C14 ScOs₂
functional: DFT-LDA
spin magnetic moment of Os: 0.00 μB

osmium dioxide (P4₂/mnm)
functional: BEEF-vdW
spin magnetic moment of Os: 0.00 μB

RbOs₂O₆ beta-pyrochlore
functional: B3LYP
spin magnetic moment of Os: 0.89 μB

CsOs₂O₆ (cesium osmium oxide) (Fd3̄m)
functional: revPBE+D3
spin magnetic moment of Os: 0.00 μB

orthorhombic perovskite NaOsO₃
functional: r2SCAN+rVV10
spin magnetic moment of Os: 1.03 μB
expt.: ordered moment = 1 μB (perovskite, for Os)

C14 YOs2 (P63/mmc)
functional: RPBE
spin magnetic moment of Os: 0.00 μB

hexagonal Laves phase LaOs₂
functional: MS2
spin magnetic moment of Os: 0.00 μB

KOs₂O₆ (potassium osmium oxide) (Fd3̄m)
functional: B3LYP
spin magnetic moment of Os: 0.89 μB